We ran SevenNet-0 (machine-learned potential) on Cu (Fm-3m) and found that its Hill-averaged shear modulus G_H is 37.85 GPa, its E_Hill is 104.3 GPa, its elastic modulus C11 is 175.8 GPa, its elastic modulus C12 is 126.6 GPa and its elastic modulus C44 is 50.50 GPa. As measured, it has a shear modulus of 48 GPa (fcc), a Young's modulus of 123.5 GPa (at room temperature), a C11 of 168 GPa (single crystal, 300 K), a C12 of 121 GPa (single crystal, 300 K) and a C44 of 75.7 GPa (single crystal, 298 K).
We ran GGA-PBE on MoNb (P4/mmm) (remark: doubtful: the cell is unstable against strain in DFT) and found that its elastic modulus C11 is 395.7 GPa, its elastic modulus C12 is 100.2 GPa, its elastic modulus C13 is 131.9 GPa, its elastic modulus C33 is 321.5 GPa and its elastic modulus C44 is 30.94 GPa.
When TaW7 (Cmmm, no. 65) is calculated with MACE-MPA-0 (machine-learned potential), the lowest zone-center optical phonon frequency (negative if imaginary) is 47.18 cm^-1.
We ran GGA-PBEsol on Si2CGe (P3m1, no. 156) and found that its N(E) within ~0.2 eV of E_F is 0.243 states/eV per atom.
When Co2NiCu2 (R3m, no. 160) ((0001) in-plane biaxial strain of -1%) is calculated with MACE-MPA-0 (machine-learned potential), the atomic volume is 11 Å^3/atom.
We ran MACE-MPA-0 (machine-learned potential) on NaNbSe2 (P63/mmc) (+2.4% biaxial strain in the (0001) plane) (remark: without LO-TO splitting) and found that its maximum zone-center phonon frequency (no LO-TO splitting) is 261 cm^-1.
When RuCo2NiSi8 (Pmmm, no. 47) is calculated with PET-OMat-S (machine-learned potential), the atomic volume is 14 Å^3/atom.
We ran r²SCAN+D3(BJ) on NdAuSn (P63mc, no. 186) and found that its N(E) within ~0.2 eV of E_F is 1.600 states/eV per atom, its spin polarization near E_F is 82.00 % and its largest local spin magnetic moment μ_spin is 2.997 Bohr magnetons.